Formula	Space group	experiment	Functional	Result
wulfenite (lead(II) molybdate)	I41/a	-	GGA-PBE	net magnetic moment μ 0.0 μB/atom
Cd2PtMg2	Pn-3m	-	HSE06	calculated bandgap 0.0 eV
BeBaSi2Te6	C2	-	HSEsol	calculated minimum direct energy gap 1.50 eV; theoretical density 4.77 g cm⁻³
Na3SbS3 (sodium thioantimonate(III))	R3c	-	GGA-PBE	theoretical density 2.76 g cm⁻³; cohesive energy 3.04 eV per atom
Fe9O10	P-1	Fe0.9O (alloy, Fm-3m): saturation magnetisation = 0.276 T (low temperature, anomalous ferromagnetic-like off-stoichiometric sputtered film, antiferromagnetic in bulk, SQUID magnetometry)	r2SCAN+U	largest atom-resolved magnetic moment 3.91 μB; magnetization 0.12 T; ferromagnetic stabilization energy relative to the lowest competing magnetic order -69 meV per magnetic atom
AcI3 (actinium triiodide)	Cmcm	-	r2SCAN+D4	calculated minimum direct energy gap 2.88 eV
CaCl2 (calcium dichloride)	Pbca	CaCl2 (Pnnm): formation enthalpy = -795 kJ/mol (standard enthalpy, from Born-Haber cycle data)	r2SCAN+rVV10	heat of formation -2.8 eV per atom
Th5Si2C	C2/c	-	r²SCAN	largest atom-resolved magnetic moment 0.02 μB; magnetization 0.02 T; magnitude of the spin polarisation of the Fermi-level density of states 4 %
NbFePb2O6	Amm2	-	r2SCAN+U	average volume per atom 13 Å^3/atom
BaCuAs	P63/mmc	-	phonons alone in PBEsol, at 300 K	300 K mean free path of conduction electrons 16.2 nm
UO2 (uranium(IV) oxide)	Immm	UO2 (Fm-3m): density = 10.96 g/cm³ (293 K), cohesive energy = 7.16 eV per atom (atomization enthalpy at 298 K, from measured heats, thermochemical cycle)	r²SCAN	theoretical density 10.98 g cm⁻³; cohesive energy 7.39 eV per atom
AuMn	P4/mmm	-	GGA-PBE	theoretical density 12.73 g cm⁻³; formation energy ΔE_cp relative to the most competing phases 29 meV/atom; cohesive energy 3.52 eV per atom; density of states at the Fermi level 0.48 per eV per atom
La3IO8	R-3m	-	GGA-PBE	theoretical density 6.06 g cm⁻³; formation energy ΔE_cp relative to the most competing phases -48 meV/atom; cohesive energy 5.57 eV per atom
Pd2LaSi2	I4/mmm	-	the RPA on formation and cohesion (on PBEsol's orbitals)	formation energy from exact exchange plus RPA correlation (EXX+RPA) -0.93 eV per atom
Li2C	C2/m	-	r²SCAN	net magnetic moment μ 0.0 μB/atom
RbF2	I4/mmm	-	r²SCAN	r2SCAN-calculated ε_inf 2.71
MoTiS2	P-3m1	-	GGA-PBE	bulk elastic modulus 168 GPa
YLi2RbF6	Pmn21	-	r²SCAN	heat of formation -3.6 eV per atom
Cu4NiY	P-6m2	-	r²SCAN	calculated bandgap 0.0 eV
Ga2Ce	P6/mmm	-	GGA-PBE	theoretical density 6.89 g cm⁻³; formation energy ΔE_cp relative to the most competing phases -27 meV/atom; cohesive energy 3.80 eV per atom; density of states at the Fermi level 1.86 per eV per atom
NiTcO3	R3c	-	r²SCAN	heat of formation -1.4 eV per atom
alpha-germanium monoselenide	Pnma	smallest direct gap = 1.15 eV (single crystal, room-temperature absorption)	HSE06	calculated minimum direct energy gap 1.34 eV
LiH4BO4 (lithium tetrahydroxyborate)	I-4	LiH4BO4 (Pbca): density = 1.8 g/cm³ (298 K)	r2SCAN+rVV10	theoretical density 1.81 g cm⁻³; formation energy ΔE_cp relative to the most competing phases 39 meV/atom; cohesive energy 4.52 eV per atom
Fe2CaOS2	Pmmn	-	r²SCAN	theoretical density 3.66 g cm⁻³; formation energy ΔE_cp relative to the most competing phases 24 meV/atom; cohesive energy 4.82 eV per atom; density of states at the Fermi level 0.21 per eV per atom
SnBi2Tl2Se6	P-31m	-	r²SCAN	net magnetic moment μ 0.0 μB/atom
HoLaSeS2	Pnma	-	GGA-PBE	heat of formation -2.1 eV per atom
Pb2LiO2Cl	Cm	-	LDA	average volume per atom 20 Å^3/atom
AlAu4	I4/m	-	GGA-PBE	net magnetic moment μ 0.0 μB/atom
hauerite (manganese disulphide)	Pa-3	-	r2SCAN+rVV10	net magnetic moment μ 0.0 μB/atom
Lu3GaN	Pm-3m	-	r²SCAN	theoretical density 10.53 g cm⁻³; formation energy ΔE_cp relative to the most competing phases 16 meV/atom; cohesive energy 5.24 eV per atom; density of states at the Fermi level 0.35 per eV per atom
GdN3Se	Pm-3m	-	r²SCAN	heat of formation 0.4 eV per atom
Nb4Pb3O13	R3m	-	r2SCAN+rVV10	theoretical density 6.75 g cm⁻³; formation energy ΔE_cp relative to the most competing phases 17 meV/atom; cohesive energy 6.18 eV per atom